rev-vdW-DF2 gives SbTe4 (space group R-3m) a cell volume per atom of 32.1 A^3/atom.
r2SCAN+rVV10 predicts that InSb4Te7 (space group P-3m1, no. 164) has a cell volume per atom of 32.2 A^3/atom.
r2SCAN gives KNaZnIn2O5 (space group P3m1, no. 156) a cell volume per atom of 13.1 A^3/atom.
r2SCAN+rVV10 gives PbHfN2 (space group R-3m, no. 166) a cell volume per atom of 14.4 A^3/atom.
r2SCAN gives Na4Cd3V3O12Cl (space group P-43n, no. 218) a cell volume per atom of 18.7 A^3/atom.
r2SCAN gives Ni4Ga3Al (space group Im-3m) a cell volume per atom of 11.9 A^3/atom.
r2SCAN gives Ba2Te (space group Pnma, no. 62) a cell volume per atom of 54.8 A^3/atom.
r2SCAN+rVV10 gives Mg8CuAg7Sb8 (space group F-43m, no. 216) a cell volume per atom of 22.3 A^3/atom.
r2SCAN predicts that Ca2TiNbO6 (space group P2_1/c, no. 14) has a cell volume per atom of 11.7 A^3/atom.
r2SCAN gives La2Bi2Ti2O3 (space group I4/mmm, no. 139) a cell volume per atom of 20.3 A^3/atom.
r2SCAN+U gives Na2NiO2 (space group I4/mmm, no. 139) a cell volume per atom of 13.9 A^3/atom. Experimentally, Na2NiO2 (Cmc21) has a volume of 11.84 Å³/atom (diffraction).
r2SCAN+rVV10 gives NaMg4Ag3Sb4 (space group P-43m) a cell volume per atom of 22.8 A^3/atom.
r2SCAN+rVV10 gives Li2In2BiSb (space group P4/nmm, no. 129) a cell volume per atom of 27.7 A^3/atom.
r2SCAN gives BaGeN2 (space group Cmce, no. 64) a cell volume per atom of 16.6 A^3/atom.
r2SCAN predicts that Ti4Se3S (space group P-6m2) has a cell volume per atom of 17.4 A^3/atom.
r2SCAN gives pyrite FeS2 (space group Pa-3) a cell volume per atom of 13.2 A^3/atom. As measured, it has a volume of 13.25 Å³/atom (295 K, diffraction).